O8Ti3V (space group No. 8) ((001) plane strained biaxially by -1%) was studied in r²SCAN, where its atomic volume equals 11.7 Å³/atom.
Within r²SCAN, B1 HfN ((001) plane strained biaxially by -1.5%) is found to have an electronic density of states near the Fermi level (within about 0.2 eV) of 0.286 states/eV per atom, a Fermi-surface average of vF of 11.34 10⁵ m/s and an average in-plane stress (σxx + σyy)/2 (tensile > 0) of -11.65 GPa.
Within optB86b-vdW, MoO9TeW (space group No. 164) (P-3m1 configuration, 0% heteroatomic pairs) (remark: doubtful: it includes the strain energy of another functional's geometry) is found to have an E − E(P3m1 ordering) of -0.678 meV atom⁻¹.
Within EAM (force field), TaPt3 (space group Pmmn) (-3% biaxial strain in the (001) plane) is found to have an atomic volume of 16.0 Å³/atom. When unstrained TaPt3 (Pmmn) is measured, the volume is 15.39 Å³/atom (diffraction).